Simulation summary

| Crystal | Space group | Case | expt. | Method | Remark | Highest optical phonon frequency at Γ [cm⁻¹] |
|---|---|---|---|---|---|---|
| B20 PtAl | P213, cubic | +1.6% (111) biaxial strain | - | HSE06 | without LO-TO splitting | 343 |
| selenium (Se) | C2/m, monoclinic | at p = 4 GPa | Se (trigonal, P3121) at ambient pressure: highest zone-centre phonon = 233 cm⁻¹ (vibrational spectroscopy) | r2SCAN+D3(BJ) | without LO-TO splitting | 173 |
| Zr3C2N | I4/mmm, tetragonal | - | - | r²SCAN | without LO-TO splitting | 591 |
| Cd3ZnSeTe3 | R3m, rhombohedral | -0.75% (10-10) biaxial strain | - | Stillinger-Weber (force field) | without LO-TO splitting | 289 |
| CaAg2S2 | P-3m1, trigonal | - | - | PET-OMAD-S+D3(BJ) (machine-learned potential) | without LO-TO splitting | 273 |
| Fr2CuAgTiS4 | C222, orthorhombic | uniaxial [010] strain of +2% | - | r²SCAN | without LO-TO splitting | 418 |
| Cu2YBiO6 | R3, rhombohedral | - | - | PBEsol | without LO-TO splitting | 559 |
| Au6Bi3Te2Se | Cm, monoclinic | cell parameters taken from Au6Sb3Te2Se | - | PBEsol | without LO-TO splitting | 159 |
| zinc telluride (ZnTe) | P6422, hexagonal | (11-20) plane strained biaxially by +2.4%, remaining dimensions unchanged | unstrained ZnTe (zinc blende, F-43m): highest zone-centre phonon = 177 cm⁻¹ (single crystal, 300 K, off-resonance Raman) | bond-order (force field) | doubtful: it relaxed to a cell whose proportions differ from the given one's by over 8%; without LO-TO splitting | 236 |
| RuRhPtAl3 | Amm2, orthorhombic | (001) plane strained biaxially by +3%, remaining dimensions unchanged | - | r²SCAN | without LO-TO splitting | 327 |
| Ta7Pt | I4/mmm, tetragonal | uniaxial [100] strain of -1% | - | r²SCAN | without LO-TO splitting | 192 |
| HgZn3Se3Te | P3m1, trigonal | - | - | PET-OMat-S (machine-learned potential) | without LO-TO splitting | 210 |